Calculated properties

With rev-vdW-DF2, we obtain for trigonal ordered Al$_{0.5}$Ga$_{0.5}$As in No. 156 (1/1 SL) a V/N of 23.6 Å³ per atom. With PBEsol, we obtain for SiGeC6 in P-4m2 (1 + 1 superlattice) a direction-averaged hole mass m$_{h}$ (harmonic mean) of 0.422 mₑ. Calculations on a nanosheet of lead selenide with HSE06@PBE yield a calculated minimum vertical band gap of 2.729 eV. With LDA, we obtain for trigonal TiReS$_{2}$Se$_{2}$ in No. 156 a magnetization M of 0.00 Bohr magnetons per atom. With r²SCAN, we obtain for Ga3AlSb4 in Amm2 an a of 4.348 Å, a lattice parameter b of 8.699 Å, a length of lattice vector c of 12.27 Å, a mass density of 5.175 g/cc, an average nearest-neighbor distance ⟨d$_{NN}$⟩ of 2.658 Å and an average distance from Sb to its 4 nearest neighbors of 2.661 Å. With PBEsol, we obtain for triclinic HfZrTi$_{2}$Si$_{4}$ in No. 2 (2/2 SL) a formation energy of -0.88 eV per atom. Calculations on tetragonal PbSnF$_{2}$I$_{2}$ in No. 99 with LDA yield a calculated band gap of 1.47 eV. With PBE, we obtain for tetragonal ordered Hf$_{0.75}$Ti$_{0.25}$ in No. 123 a formation energy of 0.09 eV per atom. With PBEsol, we obtain for orthorhombic ordered In$_{0.5}$Ga$_{0.5}$P in No. 26 (1/1 SL) a calculated band gap of 0.69 eV. Measurements on In0.5Ga0.5P (alloy, F-43m) find a band gap of 1.9 eV (298 K, direct, random alloy (disordered Ga/In)). Calculations on La2PbSn5 in Pmmm with PET-OMat-S (machine-learned potential) yield a Debye characteristic temperature from elastic data of 201.6 K. With PBE+D3(BJ), we obtain for a nanosheet of Al$_{2}$PbGeI$_{2}$ (remark: doubtful) a workfunction of 3.85 eV. With PET-MAD-S 1.6 (machine-learned potential), we obtain for monoclinic PdPtGeSi in No. 6 (1/1 SL) a V/N of 15.7 Å³ per atom. Calculations on monoclinic Mg$_{3}$Zn$_{3}$SSe$_{5}$ in No. 8 (1/1 SL) with PBE yield a direction-averaged hole mass m$_{h}$ (harmonic mean) of 0.363 mₑ. Calculations on trigonal TiNbCN in No. 156 with r²SCAN yield an electronic DOS in a window of about ±0.4 eV centered on the Fermi energy of 0.267 states/eV per atom. Calculations on Sn3Si in P-4m2 with HSE06 yield a calculated band gap of 0.20 eV. Calculations on a nanosheet of indium monotelluride (parallel-stacked bilayer, Te on top of In) with HSE06 yield a calculated band gap of 1.59 eV. With PET-OMat-S (machine-learned potential), we obtain for LuScPBi in P21/m (2 + 2 superlattice) a formation energy of -1.07 eV per atom. With LDA, we obtain for α-tin monoxide in No. 129 (remark: doubtful: it includes the strain energy of another functional's geometry) a formation energy of -1.53 eV per atom. Experimentally, it has a formation enthalpy of -68.4 kcal/mol (single crystal, 298 K). With PBE+D3(BJ), we obtain for a nanosheet of ordered AlSe$_{0.5}$S$_{0.5}$ (two monolayers stacked with a 180° twist, selenium above sulfur) (remark: doubtful) an ionization potential (IP) of 5.90 eV. With PET-OMAD-S (machine-learned potential), we obtain for tetragonal ordered InP$_{0.5}$As$_{0.5}$ in No. 115 a bulk modulus of 59 GPa. With rSCAN, we obtain for a nanosheet of hafnium diselenide a conduction band minimum below the vacuum level of 5.53 eV. Calculations on tetragonal SnGeSeTe in No. 99 with PBE0@PBE (remark: doubtful: the step to a band edge, which was taken from another method's bands, may not hold here) yield a calculated band gap of 0.95 eV. Calculations on hexagonal tin antimonide in No. 191 (2/2 SL) with r²SCAN yield a V/N of 28.2 Å³ per atom. When SnSb (Fm-3m) is measured, the volume is 28.79 Å³/atom (diffraction). Calculations on MgCdHg2Te4 in Pc (2 + 2 superlattice) with PBE yield a formation energy of -0.43 eV per atom. With r²SCAN+rVV10, we obtain for MnCdPI in P3m1 (remark: doubtful: it includes the strain energy of another functional's geometry) a formation energy of -0.32 eV per atom. With PET-OMat-S (machine-learned potential), we obtain for orthorhombic iron monoboride in No. 63 a V/N of 8.0 Å³ per atom. When FeB (Pnma) is measured, the volume is 8.23 Å³/atom (300 K, diffraction). Calculations on Pr2TaSbTe2 in P-4m2 (1/1 SL) with PET-OMat-S (machine-learned potential) (remark: doubtful: it relaxed to a cell whose proportions differ from the given one's by over 8%) yield a V/N of 29.7 Å³ per atom. With PBE, we obtain for trigonal lanthanum yttrium oxide in No. 156 (1/1 SL) a mass density of 6.018 g/cc, an average nearest-neighbor distance ⟨d$_{NN}$⟩ of 2.333 Å, an a of 3.812 Å, a length of lattice vector c of 6.047 Å, an average distance from La to its 7 nearest neighbors of 2.499 Å and an average distance from Y to its 7 nearest neighbors of 2.445 Å. Calculations on monoclinic Al$_{3}$Ga$_{3}$P$_{4}$As$_{2}$ in No. 8 (1/1 SL) with MS2 yield a direction-averaged hole mass m$_{h}$ (harmonic mean) of 0.264 mₑ. Calculations on a nanosheet of indium monoselenide (bilayer, 180° twist, Se above a hollow site) with HSEsol yield an ionization potential (IP) of 6.09 eV. Calculations on BaSrZn2N2F2 in P21/m (2 + 2 superlattice) with PBE yield a direction-averaged hole mass m$_{h}$ (harmonic mean) of 0.818 mₑ. Calculations on monoclinic ZrNbN$_{2}$ in No. 12 with PET-OMAD-S (machine-learned potential) yield a formation energy of -1.64 eV per atom.